Computed values

According to r2SCAN, B2 WMo [Pm-3m] (-3% uniaxial strain along [111]) has an average DOS within approximately ±0.2 eV of the Fermi level of 0.477 states/eV per atom, an E_strained − E_unstrained of 17.39 meV per atom and a uniaxial normal stress (compression negative) of -12.14 GPa.

At the WC+SOC level, 4H-Au [No. 194] shows an average DOS within approximately ±0.2 eV of the Fermi level of 0.309 states/eV per atom.

At the r2SCAN level, NiSi2 [No. 225] (-1.6% biaxial strain parallel to (110)) shows an average DOS within approximately ±0.2 eV of the Fermi level of 0.264 states/eV per atom and a mean Fermi velocity ⟨vF⟩ of 6.482 10⁵ m/s.

At the PBEsol level, FeB-type HfSi (+1.5% (001) biaxial strain, out-of-plane dimension fixed) shows an average DOS within approximately ±0.2 eV of the Fermi level of 0.225 states/eV per atom and an avg. in-plane stress (+ = tension) of 5.315 GPa.

According to PBEsol, hcp Cu has an average DOS within approximately ±0.2 eV of the Fermi level of 0.324 states/eV per atom, a mean Fermi velocity ⟨vF⟩ of 9.930 10⁵ m/s, a G_VRH of 58.51 GPa, a Young's modulus E in the Hill approximation of 157.2 GPa, a single-crystal elastic constant C11 of 251.6 GPa and a single-crystal elastic constant C12 of 145.4 GPa. Experiment gives Cu (Fm-3m) a shear modulus of 46 GPa (298 K, annealed). Experiment gives Cu (fcc, Fm-3m) a Young's modulus of 130 GPa (298 K).

At the WC level, PdCo3 [R-3m] (-0.75% biaxial strain in the (0001) plane) shows an average DOS within approximately ±0.2 eV of the Fermi level of 1.148 states/eV per atom, a mean Fermi velocity ⟨vF⟩ of 2.920 10⁵ m/s, a spin polarization near the Fermi level of -70.47 % and a maximum local spin moment of 1.801 μ_B.

At the LDA level, Ga4Se3Te3 [No. 10] shows an average DOS within approximately ±0.2 eV of the Fermi level of 0.312 states/eV per atom.

At the LDA level, face-centered cubic Rh shows an average DOS within approximately ±0.2 eV of the Fermi level of 1.230 states/eV per atom, a mean Fermi velocity ⟨vF⟩ of 6.378 10⁵ m/s, a G_VRH of 185.0 GPa, a Young's modulus E in the Hill approximation of 466.1 GPa, a single-crystal elastic constant C11 of 503.9 GPa and a single-crystal elastic constant C12 of 232.3 GPa. When it is measured, the shear modulus is 153 GPa, the Young's modulus is 386 GPa (293 K, 99% purity), the C11 is 412.6 GPa (single crystal, 300 K) and the C12 is 193.5 GPa (single crystal, 300 K).

At the PBE level, AuSbTeSe [No. 160] shows an average DOS within approximately ±0.2 eV of the Fermi level of 0.335 states/eV per atom.

According to optB86b-vdW, NiPtSi2 [No. 26] has an average DOS within approximately ±0.2 eV of the Fermi level of 0.242 states/eV per atom.

According to vdW-DF-C09, GaB3N3Sb [No. 25] has an average DOS within approximately ±0.2 eV of the Fermi level of 0.146 states/eV per atom.

According to PBEsol, In3Pd2 [No. 164] (using the Ni2In3 cell parameters) has an average DOS within approximately ±0.2 eV of the Fermi level of 0.264 states/eV per atom.